- AuSn2 (Fm-3m, No. 225), (111)-oriented surface, 3.9 Å slab: GGA-PBEsol surface energy γ 0.5 J/m²
- In3P2As (Imm2): GGA-PBEsol transverse wave speed cT in a polycrystalline solid 2.446 km/s, elastic Debye temperature θD 273.4 K
- In2Ga2AlAs4P (Cm, No. 8): GGA-PBEsol atomic volume 24 Å3/atom
- niobium(III) nitride, film, in (10-10) orientation,, ~8 Å thick, outermost Nb replaced by Ta: PW91 density of states within about 0.2 eV of the Fermi energy 0.474 states/eV per atom
- FeCoMn2 (F-43m), (110) surface, 4.0 Å film: r2SCAN+rVV10 work function Φ 4.4 eV
- β-trisilicon tetranitride, Si-site Sb (Sb_Si), substitution level 1/12: PW91 (remark: doubtful: it includes the strain energy of another functional's geometry) substitution energy 6.9 eV
- 4H-metallic silver (P63/mmc, No. 194), (0001)-oriented surface, 4.8 Å slab: GGA-PBE (remark: doubtful) density of states within about 0.2 eV of the Fermi energy 0.297 states/eV per atom
- Ta4NbMoC6 (Cm, No. 8): r2SCAN+rVV10 (remark: doubtful: it includes the strain energy of another functional's geometry) alloy formation enthalpy from the C2/m parent compounds Ta2MoC3 and Ta2NbC3 -3.415 meV/atom
- CoCu2 (Fm-3m, No. 225), (111)-oriented surface, 9.6 Å slab: MEAM (force field) (remark: doubtful: the cells may differ in a second way, such as a distortion that only some of them made, so their differences needn't come from the stated change) surface energy γ 0.4 J/m²
- CuInSSe (R3m, No. 160): HSE calculated Eg 0.3 eV; vs expt.: CuInSSe (I-42d): band gap = 1.25 eV (powder, diffuse reflectance)
- gallium monoarsenide, (110)-oriented surface, 8.1 Å slab: r²SCAN ionisation energy 5.3 eV; vs expt.: ionisation energy = 5.56 eV ((110) face)
- WMoAl10 (P312, No. 149): GGA-PBEsol density of states within about 0.4 eV of the Fermi energy 0.199 states/eV per atom
- La2LuScO6 (P3m1, No. 156): r²SCAN atomic volume 14 Å3/atom
- w-BN (P63mc), (11-20) surface, 11.5 Å film: GGA-PBEsol (remark: doubtful: it includes the strain energy of another functional's geometry) surface energy γ 2.5 J/m²
- ScTaRu2 (Fm-3m, No. 225), (110)-oriented surface, 11.1 Å slab: PET-MAD-S 1.6 (machine-learned potential) surface energy γ 2.5 J/m²
- Ta3NbS8 (C2/m), neutral Ta vacancy (site 2 of 2), 24-atom cell: optB88-vdW (remark: doubtful: the average over energy may be far from the value at the Fermi level itself, and can even change the other way) density of states within about 0.4 eV of the Fermi energy 0.439 states/eV per atom
- TaMoSe2Te2 (P-6m2, No. 187), neutral Mo-on-Ta antisite defect (Mo_Ta), 24-atom supercell: vdW-DF-C09 (remark: doubtful) density of states within about 0.4 eV of the Fermi energy 0.415 states/eV per atom
- VMoSTe3 (P3m1): HSE max. atomic spin moment ms 1.435 μ_B
- BiSbTe3 (R3m, No. 160), 2D slab, 2-layer-thick film: PBEsol+D3(BJ) (remark: doubtful) electron affinity χ 4.3 eV
- Si7C (P-43m, No. 215), Si-site N (N_Si) (next to 1 C), substitution level 1/28: r²SCAN lattice parameter a 5.136 Å, average nearest-neighbor distance at the doped site 1.778 Å, relative change in volume per atom -2.003 %
- MgCd3Te4 (R3m, No. 160), Te-site As (As_Te) (site 1 of 4), As doping level: 6.25%: GGA-PBEsol (remark: doubtful) total spin moment per cell 0.436 μ_B, max. atomic spin moment ms 0.061 μ_B
- GeSb2Se2Te2 (R3m, No. 160), 2D slab, 2-layer-thick film: rev-vdW-DF2 mean nearest-neighbor separation 2.872 Å, out-of-plane distance between the outermost atoms 24.17 Å, average spacing between adjacent layers 13.45 Å
- In2PSb (P3m1), (11-20) surface, 6.6 Å film: r2SCAN+rVV10 electron affinity χ 4.4 eV
- In3NPAs (P3m1, No. 156), P-site C (C_P), substitution level 1/4: DFT-LDA density of states within about 0.4 eV of the Fermi energy 0.136 states/eV per atom
- SrAl4 (I4/mmm, No. 139), (100)-oriented surface, 11.0 Å slab: r2SCAN+D4 (remark: doubtful: it includes the strain energy of another functional's geometry) surface energy γ 0.9 J/m²
- fluorite-type strontium difluoride, (110)-oriented surface, 14.3 Å slab: WC (remark: doubtful: it includes the strain energy of another functional's geometry) surface energy γ 0.6 J/m²; vs expt.: SrF2 (fluorite, Fm-3m): surface energy = 0.26 J/m² (controlled cleavage)
- iron monoaluminide, film, in (110) orientation,, around 8 Å in thickness: DFT-LDA density of states within about 0.2 eV of the Fermi energy 1.085 states/eV per atom, spin polarisation in the vicinity of the Fermi level -60.05 %, max. atomic spin moment ms 1.953 μ_B
- RbBiO2 (C2/c, No. 15), (001)-oriented surface, 10.1 Å slab: GGA-PBE mean nearest-neighbor separation 2.275 Å, vertical distance between the film's topmost and bottommost nuclei 7.927 Å, shortest interatomic contact 2.014 Å
- K4ZnP2 (R-3m, No. 166), (11-20)-oriented surface, 5.7 Å slab: DFT-LDA ionisation energy 2.3 eV
- YCBr, N substituting for C in a sheet, 25% N: GGA-PBE density of states within about 0.4 eV of the Fermi energy 0.197 states/eV per atom
- Pb4TeS3 (Pm-3m, No. 221): GGA-PBEsol calculated Eg 0.0 eV
- CuAl2-type chromium diantimonide, (101)-oriented surface, 8.6 Å slab: MACE-MPA-0 (machine-learned potential) surface energy γ 0.5 J/m²